How well do first-principles methods describe Pb3Fe2(PO4)4 (P21/c)?

Volume: expt.: 13.54 Å³/atom (diffraction) | calculated: r²SCAN+U 13.72 Å³/atom